Calculated properties

Crystal & Symmetry & System & Theory & Remark & Result & experiment \\
\hline
As5Ga5In2Sb2 & No. 8 & substitutional tin impurity at the gallium site (SnGa) (site 5 of 5), sublattice concentration 1/15 & HSE06 & - & calculated largest energy gap near the Fermi level 0.307 eV; calculated E_LUMO − E_HOMO 0.000 eV & - \\
Mg2TiO4 & P4122 & V substituting for Mg (6-fold site), 1 in 8 & DD-PBE0 & - & calculated largest energy gap near the Fermi level 2.872 eV; calculated E_LUMO − E_HOMO 2.735 eV; total magnetization of the cell 3 μB; largest atomic spin magnetic moment 2.237 μB & - \\
CN4Si2 & No. 41 & substitutional platinum impurity at the silicon site (PtSi), x_Pt = 12.5% & HSE06 & - & calculated largest energy gap near the Fermi level 1.650 eV; calculated E_LUMO − E_HOMO 1.650 eV & - \\
GeMg2N4Sn & No. 7 & neutral missing tin atom (VSn), calculated in a cell of 32 atoms & HSE06@PBE & doubtful & calculated largest energy gap near the Fermi level 1.423 eV & - \\
F5KRb4 & No. 71 & - & HSE06 & - & calculated largest energy gap near the Fermi level 7.721 eV; calculated E_LUMO − E_HOMO 7.721 eV & - \\
chalcopyrite BCuS2 & - & substitutional gallium impurity at the boron site (GaB), sublattice concentration 1/10 & r²SCAN0 & - & calculated largest energy gap near the Fermi level 3.733 eV; calculated E_LUMO − E_HOMO 3.733 eV & BCuS2 (I-42d): optical gap 3.61 eV (at an unstated temperature, by diffuse reflectance, on a powder) \\
gamma-InSe & - & substitutional sodium impurity at the selenium site (NaSe) (site 2 of 2), sublattice concentration 1/14 & HSE06+D3(BJ) & - & calculated largest energy gap near the Fermi level 1.273 eV; calculated E_LUMO − E_HOMO 0.000 eV & undoped InSe (γ, R3m): band gap 1.25 eV (single crystal, 298 K, PL peak energy, exfoliated multilayer flake about 20 nm thick, photoluminescence) \\
ilmenite-type O3TiZn & No. 148 & substitutional iridium impurity at the titanium site (IrTi), sublattice concentration 1/8 & DD-r²SCANH & - & calculated largest energy gap near the Fermi level 2.215 eV; calculated E_LUMO − E_HOMO 2.215 eV; total magnetization of the cell 1 μB; largest atomic spin magnetic moment 0.602 μB & undoped O3TiZn (R-3): band gap 3.1 eV \\
Nb2Tl5S4Cl9 & Immm & Cd substituting for Tl (6-fold site), 1 in 10 & r2SCAN & - & calculated largest energy gap near the Fermi level 1.623 eV; calculated E_LUMO − E_HOMO 0.000 eV & - \\
AlGaS3 & - & nanosheet & HSE06 & - & calculated largest energy gap near the Fermi level 3.956 eV; calculated E_LUMO − E_HOMO 3.956 eV & - \\
Al3B5N5P3 & No. 8 & neutral boron self-interstitial (B_{i}), calculated in a cell of 32 atoms & HSE06+D3(BJ) & - & calculated largest energy gap near the Fermi level 1.471 eV; calculated E_LUMO − E_HOMO 0.465 eV; total magnetization of the cell 1 μB; largest atomic spin magnetic moment 0.244 μB & - \\
chalcopyrite BCuSe2 & - & substitutional gold impurity at the boron site (AuB), sublattice concentration 1/10 & HSE06 & - & calculated largest energy gap near the Fermi level 2.250 eV; calculated E_LUMO − E_HOMO 0.000 eV & - \\